DFT results

Crystal  Space group  Case  Theory  Remark  Result  experimental value
(0001)-oriented HfTi3 surface  P63/mmc  7.0 Å film  r²SCAN  -  mean distance to the nearest neighbour 2.840 Å; distance between the film's outermost nuclei 4.562 Å; shortest distance between two atoms 2.819 Å  -
scandia (Sc2O3)  R-3c  -  MACE-MPA-0 (machine-learned potential)  -  volume 12.0 Å³ per atom  Sc2O3 (Ia-3): volume = 11.89 Å³/atom (296 K, diffraction)
rutile chromium dioxide  P42/mnm  neutral vacant O site (VO), 24-atom cell  vdW-DF2  -  density of states within about 0.4 eV of the Fermi level 0.331 states/eV per atom; spin polarisation near the Fermi level 99.08 %; net spin moment of the cell 18 μB; largest spin moment on one atom 2.340 μB  -
C3Mo2W  P-6m2  -  LDA  without LO-TO splitting  highest zone-center phonon frequency 735 cm⁻¹  -
(110)-oriented Cl4I2Li3Na3 surface  P2/m  6.9 Å film  PBE  -  electron affinity 1.62 eV  -
LaMnFeIr2As12  P-1  -  PET-OMat-S (machine-learned potential)  -  bulk modulus 121 GPa  -
CdMg3Se4  P-43m  -  PBEsol+D3(BJ)  doubtful: it includes the strain energy of another functional's geometry  formation energy -0.98 eV per atom  -
WMoO6  P4cc  -  PBEsol  -  formation energy -2.11 eV per atom  -